{"formula": "monoclinic NbTeSeI2", "sg": "#12", "case": "two-dimensional structure, 1-layer slab", "xc": "MACE-MPA-0+D3(BJ) (machine-learned potential)", "cleavage energy [J/m²]": 0.43}
{"formula": "tetragonal BaSr2CaO4", "sg": "#123", "xc": "GGA-PBEsol", "remark": "doubtful: two programs disagree under PBEsol", "hole mass (harmonic mean over directions) [m_e]": 0.810, "energy of mixing from Sr3CaO4 and Ba3CaO4 in the Pm-3m structure [meV/atom]": 30.64}
{"formula": "Cu4Zn2Ge2S4TeSe3", "sg": "P1", "xc": "GGA-PBEsol", "volume [Å³ per atom]": 20.3}
{"formula": "monoclinic Cu2ZnSiSe3Te", "sg": "#8", "xc": "GGA-PBEsol", "volume [Å³ per atom]": 22.0}
{"formula": "rhombohedral Hf3Zr2C4N", "sg": "#166", "case": "neutral missing carbon atom (next to 6 Hf), 30 atoms per supercell, pure elements as reference", "xc": "rMS-RPBEl", "remark": "doubtful: it includes the strain energy of another functional's geometry", "formation energy [eV]": 1.27}
{"formula": "tetragonal CaNiAgGe", "sg": "#129", "case": "(100)-oriented surface, 5.9 Å thick layer", "xc": "SevenNet-l3i5 (machine-learned potential)", "surface energy [J/m²]": 0.61}
{"formula": "monoclinic Ta2CrS5Se", "sg": "#8", "xc": "r2SCAN+D3(BJ)", "mean spacing of the layers [Å]": 6.172}
{"formula": "orthorhombic TiCo5", "sg": "#65", "xc": "MACE-MPA-0 (machine-learned potential)", "bulk modulus [GPa]": 171}
{"formula": "cubic ZrAuNi4", "sg": "#216", "xc": "EAM (force field)", "shear modulus (Hill average) [GPa]": 58.15, "Young's modulus (Hill average) [GPa]": 156.3, "elastic constant C11 [GPa]": 227.0, "elastic constant C12 [GPa]": 136.9, "elastic constant C44 [GPa]": 68.97, "highest zone-centre vibration of the computed cell [cm⁻¹]": 380.1}
{"formula": "Ga2TiO5", "sg": "Cmcm", "xc": "r²SCAN", "formation energy [eV per atom]": -2.54}
{"formula": "W2SeTe3", "case": "antimony incorporated on the tellurium sublattice (site 1 of 3) in a sheet, 1 of 18 replaced", "xc": "r²SCAN", "lattice constant a [Å]": 3.492, "lattice constant b [Å]": 6.051, "height between the outermost atoms [Å]": 3.764, "mean distance from the doped site to its 3 nearest neighbours [Å]": 2.774, "change in area per atom [%]": -0.148}
{"formula": "monoclinic MnAl5", "sg": "#11", "case": "lead incorporated on the aluminum sublattice (site 4 of 4), 1 of 30 replaced", "xc": "AM05", "remark": "doubtful: it includes the strain energy of another functional's geometry", "substitution energy [eV]": 1.16}
{"formula": "triclinic MgHgS2", "sg": "#1", "case": "cadmium incorporated on the magnesium sublattice (site 1 of 2), 1 of 8 replaced", "xc": "r2SCAN+SOC", "remark": "doubtful: it includes the strain energy of another functional's geometry", "substitution energy [eV]": 1.69}
{"formula": "tetragonal SrNiSiN", "sg": "#129", "xc": "LDA", "density of states within about 0.4 eV of the Fermi level [states/eV per atom]": 0.359}
{"formula": "LaNiO3", "sg": "C2/c", "case": "(010) surface, 5.4 Å film", "xc": "r²SCAN", "density of states within about 0.2 eV of the Fermi level [states/eV per atom]": 0.237, "spin polarisation near the Fermi level [%]": 5.78, "largest spin moment on one atom [μB]": 0.880}
{"formula": "PtIn2", "case": "(101) film, about 11 Å thick", "xc": "HSE06", "work function [eV]": 4.33}
{"formula": "tetragonal Ga4AsP2Bi", "sg": "#111", "xc": "HSE06", "calculated band gap [eV]": 0.53}
{"formula": "chalcopyrite zinc silicon arsenide", "xc": "HSE06", "volume [Å³ per atom]": 21.6}
{"formula": "rhombohedral YNiCuZn", "sg": "#160", "case": "(11-20)-oriented surface, 6.2 Å thick layer", "xc": "rMS-RPBEl", "remark": "doubtful: it includes the strain energy of another functional's geometry", "surface energy [J/m²]": 1.35}
{"formula": "hexagonal SrLa2Cu6", "sg": "#191", "case": "(10-10)-oriented surface, 6.4 Å thick layer", "xc": "r2SCAN+SOC", "work function [eV]": 3.27}
{"formula": "orthorhombic MgAl3Sc2Cd2", "sg": "#71", "xc": "LAK", "density of states within about 0.4 eV of the Fermi level [states/eV per atom]": 0.430}
{"formula": "CsRbSb2S4", "sg": "C2", "case": "(100) surface, 7.9 Å film", "xc": "optPBE-vdW", "ionization potential [eV]": 4.21}
{"formula": "tetragonal silver chloride", "sg": "#136", "case": "(100)-oriented surface, 7.1 Å thick layer", "xc": "HSE06", "calculated band gap [eV]": 2.99, "experiment": "bulk AgCl (Fm-3m): band gap 3.0 eV"}
{"formula": "face-centered cubic gold", "case": "(0001)-oriented surface, 9.8 Å thick layer", "xc": "HSE06", "remark": "doubtful: the k-mesh, or the interpolation on it, may be too coarse", "work function [eV]": 5.08, "experiment": "Au (Fm-3m): work function 5.1 eV (approximate)"}